compound, symmetry, case, functional, result, experiment
rhombohedral barium titanium oxide, R3m, -, PBEsol, average volume per atom 12.8 Å³ per atom, volume = 12.84 Å³/atom (diffraction)
hexagonal ScAuGa, P6₃mc, -, r2SCAN, density of states within about 0.2 eV of the Fermi energy 0.586 states/eV per atom, -
rhombohedral Al₂AsSb, R3m, "(112̄0) face, 8.5 Å film", LAK, valence band maximum below the vacuum level 5.29 eV, -
CaMg3O8, R-3, "neutral Ca-on-Mg antisite, 24-atom cell", HSE06@PBE, theoretical largest energy gap near the Fermi level 5.519 eV; theoretical energy of the lowest unoccupied state relative to the highest occupied state 5.519 eV, -
trigonal tungsten sulfoselenide (WSeS), P3̄m1, -, HSE06@PBE, theoretical band gap E_g 1.17 eV, "WSeS (P3m1): optical gap = 1.9 eV (film, 1 layer, 0 K, photoluminescence)"
MnSb, P63/mmc, "(11-20) surface, 8.0 Å film", WC, density of states within about 0.4 eV of the Fermi energy 0.774 states/eV per atom; spin polarisation of the electronic states near the Fermi level -21.50 %; maximum spin magnetic moment on a single atom 3.415 μB, -
orthorhombic Ga₂AlP₃, Imm2, "(100) face, 11.7 Å film", r2SCAN+D3(BJ), valence band maximum below the vacuum level 5.69 eV, -
GaScAl2O6, P21/c, -, r2SCAN, electron effective mass m* 0.43 m₀, -
monoclinic Ti₃CrN₄, C2/m, -, PBEsol, density of states within about 0.2 eV of the Fermi energy 0.356 states/eV per atom; spin polarisation of the electronic states near the Fermi level -30.78 %; maximum spin magnetic moment on a single atom 1.293 μB, -
MnP-type palladium monogermanide, -, "(010) face, 5.4 Å film", CHGNet 0.3.0 (machine-learned potential), specific surface energy 0.63 J/m^2, -
HfSiO4, P-421m, "(100) surface, 9.0 Å film", PET-OMAD-S (machine-learned potential), specific surface energy 0.63 J/m^2, -
tetragonal Ti₃NbN₄, P4/mmm, -, PBE, wavenumber of the lowest-lying optical phonon at the Brillouin zone centre (negative if imaginary) 148.8 cm^-1, -
orthorhombic GeSiO₄, Cmmm, "(010) face, 6.1 Å film", PBEsol, electron affinity (EA) 5.44 eV, -
SiO2, C2, "Ag substituting for Si (site 2 of 4), 12.5% Ag", PBE, net spin magnetic moment per cell 1 μB; maximum spin magnetic moment on a single atom 0.161 μB, -
rhombohedral In₄AlP₃Sb₂, R3m, -, PET-MAD-S 1.6+D3(BJ) (machine-learned potential), wavenumber of the lowest-lying optical phonon at the Brillouin zone centre (negative if imaginary) 31.23 cm^-1, -
monoclinic ThTe₂I₂, C2/m, "nanosheet, 1 layer", LDA, valence band maximum below the vacuum level 5.68 eV, -